Cd₂ZnSe₃ (Imm2) was studied in GW (G₀W₀@r2SCAN), where its computed minimum direct band gap equals 1.91 eV, its quasiparticle renormalization factor Z at the VBM equals 0.78, its quasiparticle weight at the conduction band minimum equals 0.81, its computed band gap including spin-orbit coupling equals 1.82 eV and its computed direct gap Eg,dir with spin-orbit coupling included equals 1.82 eV. Experimentally, Cd2ZnSe3 (alloy, P63mc) has a band gap of 1.99 eV (295 K, photoluminescence).
Within r2SCAN+rVV10, C₁₆H₁₆CdO₁₀S (C2) is found to have a ⟨V_Bader⟩(Cd) of 15.7 Å3, a ⟨V_Bader⟩(H) of 5.1 Å3, a ⟨V_Bader⟩(C) of 9.4 Å3, a ⟨V_Bader⟩(O) of 16.2 Å3 and a ⟨V_Bader⟩(S) of 6.9 Å3.
Within r²SCAN, CePdSb (P63/mmc) is found to have a ρ of 8.20 g cm⁻³.
Within r²SCAN, La₂CuZn (P4/mmm) is found to have a reflectance trough wavelength of 660 nm and a reflectance at the dip of 55 %.
Within r²SCAN, Nb₁₄MoIn (P4/mmm) is found to have a CIELAB lightness of 82, an a* value of 4, a CIE 1976 b* coordinate of 5 and a CIELAB chroma of 6.
Y6Bi2AsTe3 (C2/m) was studied in r2SCAN+rVV10, where its computed band gap including spin-orbit coupling equals 0.00 eV.
Mg₆Ir₂Zn (P4₂/mnm) was studied in r²SCAN, where its reflectance at 450 nm equals 53 %, its reflectance at 550 nm equals 53 %, its reflectance at 633 nm equals 57 % and its reflectance at 650 nm equals 58 %.
AgAlSe2 (P-4m2) was studied in r2SCAN+rVV10, where its in-plane (ab) hole effective mass equals 1.1 m_e and its mh* along c equals 1.0 m_e.
CoSb₂F₁₂ (P1̄) was studied in r2SCAN+U+rVV10, where its net spin moment equals 0.00 μB/atom.
Within r²SCAN, Sc₄RhAgAu₂ (R3̄m) is found to have an absorptive part of the interband relative permittivity at 0.5 eV of 60, an absorptive part of the interband relative permittivity at 0.75 eV of 26, an absorptive part of the interband relative permittivity at 1 eV of 15, an absorptive part of the interband relative permittivity at 1.25 eV of 10, an absorptive part of the interband relative permittivity at 1.5 eV of 8.3 and an absorptive part of the interband relative permittivity at 2 eV of 6.4.
Within r²SCAN, Tl2SeCl2F4 (I4/mmm) is found to have a ΔEf of -1.49 eV/atom.
Within r²SCAN, Ni3Rh (C2/m) is found to have a net spin moment of 0.80 μB/atom.
RbTcF₅ (C2/c) was studied in r²SCAN, where its volume per atom equals 17.1 Å3/atom.
Within r2SCAN+rVV10, CaBi₂S₄ (Pnma) is found to have an E above hull of 23 meV/atom, an energy of cohesion of 3.81 eV/atom, a ρ of 5.54 g cm⁻³ and a formation energy per atom including spin-orbit coupling of -0.915 eV/atom.
Cs₃PO₃S (P2₁/m) was studied in r²SCAN, where its band gap pressure coefficient equals 239 meV/GPa, its computed hydrostatic deformation potential of the gap (dE_g/dlnV) equals -6.07 eV, its computed V(∂Eg^dir/∂V) equals -6.07 eV and its bulk modulus equals 25.4 GPa.
MgCoGaO₄ (P4₁22) was studied in r2SCAN+U, where its ΔEf equals -2.13 eV/atom.
Tm₂Co₂Al (Immm) was studied in r²SCAN, where its modulus of elasticity in shear equals 36.5 GPa, its Young's modulus equals 96.7 GPa, its Poisson's ratio σ equals 0.33, its ρ equals 9.00 g cm⁻³, its bulk modulus equals 90.8 GPa and its universal elastic anisotropy (AU) equals 0.55.
Ta3WB4 (Pm) was studied in r²SCAN, where its Ta 5d PDOS at EF (states/eV/Ta atom) equals 0.39, its W 5d PDOS at EF (states/eV/W atom) equals 0.47 and its B 2p PDOS at EF (states/eV/B atom) equals 0.074.
Fr₂NaI (P4/mmm) was studied in r2SCAN+rVV10, where its g(EF) equals 0.33 per eV per atom.
Within r2SCAN+rVV10, C₄H₁₆B₂N₂ (P1̄) is found to have a C 2p electron count per atom (filled states) of 3.2, a band center ε_2p − E_VBM of occupied C states of -4.62 eV, a H 1s electron count per atom (filled states) of 0.8, a band center ε_1s − E_VBM of occupied H states of -4.04 eV, a B 2p electron count per atom (filled states) of 2.1 and a band center ε_2p − E_VBM of occupied B states of -2.40 eV.
CuSeO₃·2H₂O (P2₁2₁2₁) was studied in r²SCAN, where its electron effective mass mn* (density of states) equals 10 m_e, its conduction-band effective DOS at 300 K equals 8.3e+20 cm⁻³, its energy separation to the next conduction band of the same spin equals 0.04 eV, its hole effective mass mp* equals 13 m_e, its density of states effective mass of holes equals 12 m_e and its VB effective density of states at 300 K equals 1.1e+21 cm⁻³.
Ti₂TaRh₃ (P4/mmm) was studied in r²SCAN, where its EFG Vzz (Ti) equals 0.11 ×10²¹ V/m², its (Vxx − Vyy)/Vzz at the Ti site equals 0.00, its magnitude of the Ti quadrupole coupling constant equals 0.634 MHz, its highest Ti NQR frequency equals 0.136 MHz, its EFG Vzz (Ta) equals -3.37 ×10²¹ V/m² and its (Vxx − Vyy)/Vzz at the Ta site equals 0.00.
Cu₃PSe₄ (P4̄3m) was studied in r²SCAN, where its unscreened plasma frequency equals 1.98 eV, its RMS Fermi velocity equals 3.50 ×10⁵ m/s and its ρλ equals 48.9 ×10⁻¹⁶ Ω m².
Within r2SCAN+rVV10, KCa₂NpBr₈ (P2/m) is found to have a computed minimum direct band gap of 1.93 eV.